Calculated properties

When PdSeS in P212121 is calculated with r2SCAN+rVV10, the density is 5.85 g/cm³, the energy above competing phases is 14 meV/atom and the cohesive energy is 3.71 eV/atom. We ran r2SCAN+rVV10 on InSiTe3 in P-31m (remark: without LO-TO splitting) and found that its highest zone-center phonon frequency is 488 cm⁻¹. When the (11-20) surface of Sc6FeSb2 in P-62m is calculated with r2SCAN, the surface energy is 1.10 J/m². We ran r2SCAN on rock-salt LaTe in Fm-3m and found that its shear modulus is 23 GPa and its Young's modulus is 62 GPa. When CaLaMgTaO6 in Pc is calculated with r2SCAN, the lattice thermal conductivity along a at 300 K by the Boltzmann equation in r2SCAN is 3.55 W/(m K), the lattice thermal conductivity along b at 300 K by the Boltzmann equation in r2SCAN is 3.00 W/(m K), the lattice thermal conductivity along c at 300 K by the Boltzmann equation in r2SCAN is 3.42 W/(m K), the free path beyond which half of the heat is carried at 300 K by the Boltzmann equation in r2SCAN is 47.1 nm, the mean lattice thermal conductivity with one isotope of each element at 300 K by the Boltzmann equation in r2SCAN is 3.37 W/(m K) and the share of the heat-carrying phonons' scattering that is by four-phonon collisions at 300 K by the Boltzmann equation in r2SCAN is 5.9 %. When YSc3O6 in Ia-3 is calculated with HSE06, the computed least direct gap is 5.47 eV. When Ag5Au4Zn2 in P-1 is calculated with r2SCAN, the volume is 16.8 Å³ per atom. When CaCd2Se3 in Imm2 is calculated with r2SCAN+rVV10, the lattice thermal conductivity along a at 300 K by the Boltzmann equation in r2SCAN is 2.92 W/(m K), the lattice thermal conductivity along b at 300 K by the Boltzmann equation in r2SCAN is 1.71 W/(m K), the lattice thermal conductivity along c at 300 K by the Boltzmann equation in r2SCAN is 1.61 W/(m K), the free path beyond which half of the heat is carried at 300 K by the Boltzmann equation in r2SCAN is 19.5 nm, the mean lattice thermal conductivity with one isotope of each element at 300 K by the Boltzmann equation in r2SCAN is 2.10 W/(m K) and the share of the heat-carrying phonons' scattering that is by four-phonon collisions at 300 K by the Boltzmann equation in r2SCAN is 21.8 %. We ran r2SCAN on LiVO3 in R-3 and found that its computed band gap is 2.96 eV. Experimentally, LiVO3 (C2/c) has a band gap of 3.1 eV (powder, 295 K, diffuse reflectance). We ran linear response in r2SCAN on TiGeSi in C2/c and found that its electron-phonon coupling λ is 0.32. When wurtzite-kesterite Cu2ZnSiS4 is calculated with an optimally tuned hybrid with spin-orbit coupling, the computed band gap is 3.34 eV. Experiment gives Cu2ZnSiS4 (wurtz-stannite, Pmn21) a band gap of 2.97 eV (300 K, indirect). We ran HSEsol on Ag2CdSnTe4 in I-42m and found that its computed band gap is 0.57 eV.